GdZn₂Al₂ intermetallic in Fmmm
functional: HSE06 hybrid DFT
density of states within about 0.4 eV of the Fermi level: 0.228 states/eV per atom
spin polarisation near the Fermi level: -10.59 %
largest spin moment on one atom: 7.158 μB

low-temperature monoclinic bismuth orthophosphate, molybdenum dopant on a phosphorus site, site fraction 1/4
functional: r2SCAN meta-GGA
net spin moment of the cell: 1 μB

HfTiSi (hafnium titanium silicide) in Pnma, (010) surface plane, 3.6 Å thick film
functional: r2SCAN+SOC
work function: 3.49 eV

LaPt2PdSi2 in P-3m1
functional: r2SCAN meta-GGA
volume: 18.1 Å³ per atom

MnRh5In4 in P4/mmm, (101) surface, 9.3 Å film
functional: DFT (PBEsol)
calculated band gap: 0.00 eV

Mg₄Sc₃Ag intermetallic in P4/mmm, titanium dopant on a scandium site (14-fold site), site fraction 1/12
functional: r2SCAN meta-GGA
remark: doubtful
net spin moment of the cell: 1.38 μB
largest spin moment on one atom: 1.623 μB

Sr₂AuSb (strontium gold antimonide) in Fm-3m, (110) surface plane, 13.7 Å thick film
functional: DFT (PBEsol)
surface energy: 0.58 J/m²

Zr3Ru2Si4 in C2/m, neutral H interstitial, 27-atom cell
functional: HSE06 hybrid DFT
density of states within about 0.4 eV of the Fermi level: 0.380 states/eV per atom

SrRu₂O₆ (strontium ruthenium oxide) in P6₃/mcm, (10-11) surface plane, 4.1 Å thick film
functional: HISS
calculated band gap: 0.75 eV
experimental value: bulk SrRu2O6 (P-31m): band gap = 0.4 eV (single crystal, 10 K, Ru L3 RIXS)

MgSnFeF6 in C2, (100) surface, 7.9 Å film
functional: HSE12s
remark: doubtful: it includes the strain energy of another functional's geometry
surface energy: 0.35 J/m²

Co₁₂Cu₃Pd intermetallic in P-6m2
functional: EAM (force field)
volume: 11.5 Å³ per atom

Ti₃V₂C₅ (titanium vanadium carbide), film with its surfaces parallel to the (010) planes, roughly 8 Å in thickness, outermost Ti sites occupied by Zr
functional: BLYP
density of states within about 0.2 eV of the Fermi level: 0.272 states/eV per atom